formula; symmetry; case; method; average volume per atom [Å^3/atom]; expt.
rossite CaV2O6·4H2O; -; -; DFT-r2SCAN; 9.9; volume = 10.13 Å³/atom (298 K, diffraction)
trigonal Ga2N3Ti4; P-3m1; -; DFT-r2SCAN; 11.9; -
rhombohedral CuF18Nb3; R-3; -; r²SCAN+rVV10; 12.9; -
tetragonal GeO6Ti2; I41/amd; -; DFT-r2SCAN; 11.1; -
orthorhombic Mn2O9Te3; P212121; -; DFT-r2SCAN; 13.4; -
orthorhombic CuKPRb; Pbcm; -; r²SCAN+rVV10; 26.9; -
Ca3Sc2Ge3O12; Ia-3d; -; DFT-r2SCAN; 12.2; volume = 12.24 Å³/atom (diffraction)
hexagonal O8SiSn6; P63mc; -; DFT-r2SCAN; 18.3; volume = 18.77 Å³/atom (diffraction)
TaNb3Pt4In3Ga; P-42m; -; r²SCAN+rVV10; 19.5; -
monoclinic Cd5Mg2Sb2Te4; C2/c; -; r²SCAN+rVV10; 32.4; -
tetragonal Ba2LaN6W2; I4/mmm; -; DFT-r2SCAN; 15.8; -
Y7Ga16Sb; Cm; -; DFT-r2SCAN; 21.0; -
orthorhombic BCNb2; Cmcm; -; DFT-r2SCAN; 11.5; -
tetragonal La4LiZn3; I4/mmm; -; DFT-r2SCAN; 27.0; -
orthorhombic Cu2KPS4; Pbcm; spin polarisation off; DFT-r2SCAN; 23.3; -
V15OsB16; Pmm2; -; DFT-r2SCAN; 9.0; -